Computed values

[WC] wurtzite InN (space group P63mc), -1.2% biaxial strain in the (11-20) plane: theoretical electronic band gap = 0.0 eV [measured: unstrained InN (P63mc): band gap 0.7 eV (photoluminescence)]
[PET-MAD-S 1.6 (machine-learned potential)] strontium hafnium copper antimonide SrHfCu2Sb4 (space group P4mm, no. 99): E_form = -0.4 eV/atom